DFT results

* ordered Ge0.25Si0.75O2 [#5]: PBEsol shortest distance from O to its first shell of neighbours 1.630 Å, longest distance from O to its first shell of neighbours 1.762 Å
* ordered Sn0.2Ge0.6Si0.2 [#160]: PBE formation energy 0.09 eV per atom
* ordered Ta0.5Nb0.5N [#156]: MACE-MPA-0 (machine-learned potential) formation energy -1.10 eV per atom
* Sr2NbTiO6 [#123]: optB86b-vdW density of states within about 0.2 eV of the Fermi level 0.204 states/eV per atom
* TlInGeCl3I3 [#160], -1% biaxial strain in the (0001) plane: LDA computed band gap 0.00 eV
* ordered Hf0.5Zr0.5N [#123], at 3 GPa: SevenNet-0 (machine-learned potential) lowest optical phonon at the zone centre (negative if imaginary) -26.35 cm⁻¹
* Au: WC elastic constant C44 34.55 GPa, Poisson's ratio (Hill average) 0.435, longitudinal speed of sound in a polycrystal 3.271 km/s, transverse speed of sound in a polycrystal 1.105 km/s, elastic Debye temperature 145.2 K; vs expt.: C44 42 GPa (fcc, 298 K), Poisson's ratio 0.42 (fcc, as drawn), longitudinal speed of sound 3.24 km/s (293 K, hard drawn), transverse speed of sound 1.2 km/s (polycrystal, 295 K), Debye temperature 165 K (fcc, 0 K, calorimetric)
* InGa2N3 [#156], +3% biaxial strain in the (0001) plane, other dimensions held: PBEsol energy relative to the unstrained cell 25.25 meV/atom, mean in-plane stress, positive in tension 10.05 GPa
* ordered ScGa0.5Al0.5O3 [#146]: PBEsol hole mass (harmonic mean over directions) 1.566 m_e, shear modulus (Hill average) 90.98 GPa, Young's modulus (Hill average) 237.8 GPa, elastic constant C11 354.1 GPa, elastic constant C12 174.1 GPa
* Ta2N [#166]: LDA volume 13.0 Å³ per atom
* Mg6SeTe5 [#65], +1.6% biaxial strain in the (001) plane: PBEsol computed band gap 0.46 eV
* CaCu5-type LaCo5 [#191], +1.5% biaxial strain in the (0001) plane: MACE-MPA-0 (machine-learned potential) energy relative to the unstrained cell 2.924 meV/atom, mean in-plane stress, positive in tension 2.102 GPa
* CdMnZnS3 [#44], +1.5% biaxial strain in the (001) plane, other dimensions held: PBEsol mean distance to the nearest neighbour 2.388 Å, shortest distance from Zn to its first shell of neighbours 2.354 Å, longest distance from Zn to its first shell of neighbours 2.363 Å
* Ni6InSn [#123]: MACE-MPA-0 (machine-learned potential) elastic constant C44 98.27 GPa, Poisson's ratio (Hill average) 0.297, longitudinal speed of sound in a polycrystal 5.276 km/s, transverse speed of sound in a polycrystal 2.833 km/s, elastic Debye temperature 400.7 K
* NaTiSSe [#25], +3% biaxial strain in the (001) plane: LDA magnetic moment 0.22 μB per atom
* fcc Co, -2.4% biaxial strain in the (001) plane: r²SCAN volume 10.6 Å³ per atom; vs expt.: unstrained Co (Fm-3m): volume 11.13 Å³/atom (diffraction)
* YAlO3 [#74]: SevenNet-0 (machine-learned potential) volume 10.4 Å³ per atom; vs expt.: YAlO3 (P63/mmc): volume 12.34 Å³/atom (diffraction)
* YAgOTe [#156]: PBE volume 23.5 Å³ per atom
* pyrochlore Y2Hf2O7, +0.5% uniaxial strain along [110]: PBE energy relative to the unstrained cell 0.204 meV/atom, uniaxial stress, positive in tension 1.166 GPa
* ordered Cd0.5Zn0.5S0.75Se0.25 [#156]: PBEsol volume 22.7 Å³ per atom
* SrCaMn2Bi4 [P4mm], +1.2% uniaxial strain along [100]: PBEsol (remark: not the ground state) magnetic moment 0.97 μB per atom
* SnS [#194]: PET-MAD-S 1.6 (machine-learned potential) formation energy -0.36 eV per atom; vs expt.: SnS (herzenbergite, Pnma): formation enthalpy -24 kcal/mol
* ordered Mg0.25Cd0.25Zn0.5O [#156], -1.5% biaxial strain in the (0001) plane: PBE hole mass (harmonic mean over directions) 0.503 m_e, energy relative to the unstrained cell 3.459 meV/atom, mean in-plane stress, positive in tension -2.780 GPa
* YScIn2N4 [#25], -0.8% uniaxial strain along [100]: PBE volume 13.0 Å³ per atom